Ga$_{3}$B$_{3}$N$_{5}$As (No. 156) by rev-vdW-DF2 → atomic volume 10.1 Å³/atom
InGaAl2P4 (R3m), -3% biaxial strain in the (0001) plane by PET-OMAD-S (machine-learned potential) → atomic volume 20.6 Å³/atom
Ti$_{3}$Nb$_{2}$N$_{5}$ (No. 166), at a pressure of 12 GPa by rSCAN → atomic volume 9.6 Å³/atom
Zr$_{2}$In$_{3}$Al$_{3}$ (No. 115), +1.5% axial strain in the [001] direction by PET-OMAD-S (machine-learned potential) → atomic volume 19.3 Å³/atom
Ba$_{2}$HfZrO$_{6}$ (No. 123), +2.25% axial strain in the [001] direction by DFT (PBE) → atomic volume 15.2 Å³/atom
dhcp Al by EAM (force field) → atomic volume 16.7 Å³/atom; vs experiment: Al (Fm-3m): volume = 16.60 Å³/atom (diffraction)
Ba$_{3}$ZrTi$_{2}$O$_{9}$ (No. 65), -3% axial strain in the [100] direction by MACE-MPA-0+D3(BJ) (machine-learned potential) → atomic volume 13.4 Å³/atom
rock-salt CdS (Fm-3m) by PET-OMAD-S (machine-learned potential) → atomic volume 19.7 Å³/atom; vs experiment: CdS (F-43m): volume = 24.81 Å³/atom (diffraction)
La$_{3}$Si$_{2}$N$_{3}$O$_{4}$ (No. 119) by PET-OMAD-S (machine-learned potential) → atomic volume 11.9 Å³/atom
Pt2SSe3 (C2/m) by optB88-vdW (remark: doubtful: it relaxed to a cell whose proportions differ from the given one's by over 8%) → atomic volume 21.6 Å³/atom
InBP$_{2}$ (No. 160), (10-10) plane strained biaxially by -3% by DFT (PBE) → atomic volume 17.9 Å³/atom
Ga$_{2}$AlN$_{3}$ (No. 156), P3m1 atomic arrangement with 17% mixed pairs by DFT-LDA → atomic volume 10.8 Å³/atom
ScCu$_{2}$PS$_{2}$ (No. 139), -2% axial strain in the [100] direction by PET-OMAD-S (machine-learned potential) → atomic volume 17.6 Å³/atom
Ga2SeS (P-6m2) by PBE+D3 → atomic volume 23.6 Å³/atom
Hf5S3Se7 (P3m1) by r2SCAN+rVV10 → atomic volume 24.3 Å³/atom
YGa$_{3}$N$_{4}$ (No. 221) by SevenNet-0 (machine-learned potential) → atomic volume 11.4 Å³/atom
PbSi3C2Ge2 (Cmm2), -1% uniaxial strain along [001] by DFT (PBE) → atomic volume 17.3 Å³/atom
Na2HPO4 (P21), -0.5% uniaxial strain along [010] by DFT (PBEsol) → atomic volume 11.4 Å³/atom
Al2CS (R3m), -1% uniaxial strain along [11-20] by PET-OMAD-S (machine-learned potential) → atomic volume 15.2 Å³/atom
Li$_{2}$MgIn (No. 225) by DFT (PBEsol) → atomic volume 18.3 Å³/atom
cubic CaTiO$_{3}$ (No. 221), at a pressure of 6 GPa by DFT (PBEsol) → atomic volume 11.1 Å³/atom; vs experiment: CaTiO3 (Pnma) at ambient pressure: volume = 11.17 Å³/atom (diffraction)
SbCoO$_{3}$ (No. 99), at a pressure of 6 GPa by PET-OMAD-S (machine-learned potential) → atomic volume 10.4 Å³/atom
Mo by DFT (PBEsol) → atomic volume 15.3 Å³/atom; vs experiment: volume = 15.57 Å³/atom (diffraction)
CaGe (No. 63) by DFT-LDA → atomic volume 23.0 Å³/atom